First-principles data

With r2SCAN, we obtain for Hg3 Se1 Te2 (space group I-4m2, No. 119) (under an applied pressure of 6 GPa) (remark: without LO-TO splitting) a highest Γ-point phonon frequency of 177 1/cm.
With MACE-MPA-0 (machine-learned potential), we obtain for ordered LaPdAl0.5In0.5Ga2 (space group Pmm2, No. 25) (remark: without LO-TO splitting) a highest Γ-point phonon frequency of 260 1/cm.
Calculations on C4H4N8 (space group P21/c, No. 14) (under an applied pressure of 4 GPa) with rVV10 (remark: without LO-TO splitting) yield a highest Γ-point phonon frequency of 3242 1/cm.
Calculations on Hf2 N6 W3 Zr1 (space group P-62m, No. 189) with PET-OMat-S (machine-learned potential) (remark: without LO-TO splitting) yield a highest Γ-point phonon frequency of 577 1/cm.
Calculations on Re2Ag (space group Fmmm) with PET-OMAD-S (machine-learned potential) (remark: without LO-TO splitting) yield a highest Γ-point phonon frequency of 206 1/cm.
With MACE-MPA-0 (machine-learned potential), we obtain for In1 O6 Pb1 Sb1 Sr1 (space group F-43m, No. 216) (remark: without LO-TO splitting) a highest Γ-point phonon frequency of 748 1/cm.
Calculations on Ag1 W3 (space group Fm-3m, No. 225) with EAM (force field) (remark: without LO-TO splitting) yield a highest Γ-point phonon frequency of 194 1/cm.
Calculations on C6H11F6N2P (space group P21/c, No. 14) with PET-OMat-S+D3(BJ) (machine-learned potential) (remark: without LO-TO splitting) yield a highest Γ-point phonon frequency of 3236 1/cm.
Calculations on Ga2 Ge1 Mn2 Y2 (space group C2/m, No. 12) with PBEsol (remark: without LO-TO splitting) yield a highest Γ-point phonon frequency of 336 1/cm.
With MACE-MPA-0 (machine-learned potential), we obtain for TaIrCo4 (space group F-43m) (remark: without LO-TO splitting) a highest Γ-point phonon frequency of 291 1/cm.
Calculations on Ag2 Hg1 S2 Si1 Te2 (space group Aem2, No. 39) with PET-OMat-S (machine-learned potential) (remark: without LO-TO splitting) yield a highest Γ-point phonon frequency of 514 1/cm.
In experiments on B1 H2 N1 (P43212) at ambient pressure, the highest zone-centre phonon is 3442 cm⁻¹ (105 K, ATR infrared spectroscopy). Calculations on B1 H2 N1 (space group P43212, No. 96) (under an applied pressure of 0.5 GPa) with PET-MAD-S 1.6+D3(BJ) (machine-learned potential) (remark: without LO-TO splitting) yield a highest Γ-point phonon frequency of 3564 1/cm.
Calculations on ordered Mg0.5Zn0.5S0.5Se0.5 (space group Pm, No. 6) ((001) in-plane biaxial strain of -1.6%) with PBEsol (remark: without LO-TO splitting) yield a highest Γ-point phonon frequency of 366 1/cm.
Calculations on Ag4 Cu1 Ni1 W2 (space group P4/nmm, No. 129) with MACE-MPA-0 (machine-learned potential) (remark: without LO-TO splitting) yield a highest Γ-point phonon frequency of 191 1/cm.
Calculations on C12H36Cl12O6S6Tc3 (space group P-1, No. 2) (under an applied pressure of 3 GPa) with rVV10 (remark: without LO-TO splitting) yield a highest Γ-point phonon frequency of 3136 1/cm.
Calculations on Fe2 Ge3 Sc2 (space group Cmcm, No. 63) with PET-OMat-S (machine-learned potential) (remark: without LO-TO splitting) yield a highest Γ-point phonon frequency of 307 1/cm.
Calculations on Ta4B3P (space group R-3m) with PBEsol (remark: without LO-TO splitting) yield a highest Γ-point phonon frequency of 666 1/cm.
Calculations on MoAg (space group Pmma) with EAM (force field) (remark: without LO-TO splitting) yield a highest Γ-point phonon frequency of 187 1/cm.
Calculations on Au4 Pd4 Zr1 (space group I4/mmm, No. 139) with PET-OMat-S (machine-learned potential) (remark: without LO-TO splitting) yield a highest Γ-point phonon frequency of 170 1/cm.
Calculations on Co2 Fe4 Pd3 (space group C2/m, No. 12) with PET-OMat-S (machine-learned potential) (remark: without LO-TO splitting) yield a highest Γ-point phonon frequency of 249 1/cm.
With SevenNet-0 (machine-learned potential), we obtain for Sn6AlGaN2 (space group Amm2) (remark: doubtful: it relaxed to a cell whose proportions differ from the given one's by over 8%; without LO-TO splitting) a highest Γ-point phonon frequency of 241 1/cm.
Calculations on GeSi5 (space group P-3m1) (-1% uniaxial strain along [0001]) with GFN1-xTB (tight binding) (remark: without LO-TO splitting) yield a highest Γ-point phonon frequency of 447 1/cm.
With SevenNet-l3i5 (machine-learned potential), we obtain for Ag1 B1 Ga1 Li1 O4 (space group I-4, No. 82) (remark: without LO-TO splitting) a highest Γ-point phonon frequency of 832 1/cm.
Calculations on Al1 Ni4 Ti5 (space group P4/mmm, No. 123) with MACE-MPA-0 (machine-learned potential) (remark: without LO-TO splitting) yield a highest Γ-point phonon frequency of 306 1/cm.
Calculations on C4H6Se (space group C2/c, No. 15) with r2SCAN+D3(BJ) (remark: without LO-TO splitting) yield a highest Γ-point phonon frequency of 3142 1/cm.
With SevenNet-0 (machine-learned potential), we obtain for Ag1 Hg1 La4 Ni8 Sb6 (space group I-42m, No. 121) (remark: without LO-TO splitting) a highest Γ-point phonon frequency of 228 1/cm.
Calculations on In1 Sc2 Se1 (space group R-3m, No. 166) with PBEsol (remark: without LO-TO splitting) yield a highest Γ-point phonon frequency of 277 1/cm.
With MACE-MPA-0 (machine-learned potential), we obtain for BaSr2Ca3O6 (space group C2) (remark: without LO-TO splitting) a highest Γ-point phonon frequency of 464 1/cm.
With BLYP, we obtain for Ir1 Nb1 O6 Pb2 (space group Fm-3m, No. 225) (remark: without LO-TO splitting) a highest Γ-point phonon frequency of 729 1/cm.
With PBEsol, we obtain for ordered Hf0.8Zr0.2Ag (space group P4/mmm, No. 123) (remark: without LO-TO splitting) a highest Γ-point phonon frequency of 171 1/cm.
With MACE-MPA-0 (machine-learned potential), we obtain for Hf2 Ru1 Ta1 (space group P4/mmm, No. 123) (remark: without LO-TO splitting) a highest Γ-point phonon frequency of 157 1/cm.
With PET-OMat-S (machine-learned potential), we obtain for Ru3Cu2Al5 (space group P2/m) (remark: without LO-TO splitting) a highest Γ-point phonon frequency of 402 1/cm.